Computed values

Within HISS, hexagonal GeNd2Ni2Si in P-6m2, No. 187 is found to have a net magnetic moment of 1.25 μB/atom.
rock-salt nickelous oxide was studied in LDA+U (remark: not the ground state), where its net magnetic moment equals 1.00 μB/atom.
Within r2SCAN+rVV10, tetragonal O4Pb2V in I4/mmm, No. 139 (fixed Ba2VO4 cell) is found to have a net magnetic moment of 0.14 μB/atom.
rhombohedral Cu3GaTi2 in R-3m, No. 166 (fixed Sc2Cu3Ga cell) was studied in r²SCAN, where its net magnetic moment equals 0.52 μB/atom.
Within GGA-PBEsol, orthorhombic Co3InMn2 in Cmmm, No. 65 is found to have a net magnetic moment of 1.36 μB/atom.
tetragonal AuMn3N in P-4m2, No. 115 was studied in r²SCAN, where its net magnetic moment equals 0.00 μB/atom.
orthorhombic Br5ClK2V2 in Amm2, No. 38 was studied in r2SCAN+rVV10 (remark: not the ground state), where its net magnetic moment equals 0.60 μB/atom.
Within BEEF-vdW, cubic CoFe2Si in F-43m, No. 216 (fixed Fe2CoGe cell) is found to have a net magnetic moment of 1.27 μB/atom. Experimentally, unstrained CoFe2Si (F-43m) has a saturation moment per atom of 1.3 μB (polycrystal, 1.8 K, SQUID magnetometry).
Within GGA-PBEsol, tetragonal In2NiSc3 in P4/mmm, No. 123 is found to have a net magnetic moment of 0.05 μB/atom.
tetragonal FeIr3 in P4/mmm, No. 123 (biaxial ε∥ = +2.25%, (001) plane) was studied in PBEsol+SOC, where its net magnetic moment equals 0.00 μB/atom.
Within HISS, rhombohedral Ba2LaO6Ru in R-3, No. 148 (biaxial ε∥ = -1.5%, (0001) plane) (remark: not the ground state) is found to have a net magnetic moment of 0.30 μB/atom.
Within SOGGA, CrCu5 in Cmmm (remark: not the ground state) is found to have a net magnetic moment of 0.61 μB/atom.
orthorhombic Cs2FI3V in Immm, No. 71 (under uniaxial strain of +3% in the [010] direction) was studied in HISS, where its net magnetic moment equals 0.43 μB/atom.
Within DFT-LDA, LaPdMnGe2 in I-4m2 (at 5 GPa) is found to have a net magnetic moment of 0.58 μB/atom.
Within optB86b-vdW, rhombohedral NiPt3 in R-3m, No. 166 (remark: doubtful) is found to have a net magnetic moment of 0.22 μB/atom.
Within optB86b-vdW+SOC, tetragonal Co2Sb2TaV in P-4m2, No. 115 is found to have a net magnetic moment of 0.33 μB/atom.
Within r²SCAN, monoclinic CoMgPt2 in C2/m, No. 12 is found to have a net magnetic moment of 0.58 μB/atom.
Within HSE06+D3(BJ), triclinic cupric selenite (CuSeO3) in P-1, No. 2 (fixed AgSeO3 cell) is found to have a net magnetic moment of 0.20 μB/atom. Experimentally, unstrained CuSeO3 (Pnma) has a saturation moment per atom of 0.16 μB (powder, SQUID magnetometry in 1 T).
Within HSE, cubic triiron aluminide (Fe3Al) in Fm-3m, No. 225 is found to have a net magnetic moment of 2.12 μB/atom. When it is measured, the saturation moment per atom is 1.3 μB.
Within r²SCAN, rhombohedral FeHf2Zn3 in R-3m, No. 166 is found to have a net magnetic moment of 0.00 μB/atom.
Mn2InGe in I4mm was studied in WC (remark: doubtful: the result may owe much to the strain of another method's geometry), where its net magnetic moment equals 1.48 μB/atom.
Within DFT-LDA, Pd4Ni in I4/mmm is found to have a net magnetic moment of 0.37 μB/atom.
ScTiFe4 in F-43m was studied in r²SCAN (remark: doubtful), where its net magnetic moment equals 1.14 μB/atom.
Within rev-vdW-DF2, orthorhombic Pt5V in Cmmm, No. 65 is found to have a net magnetic moment of 0.11 μB/atom.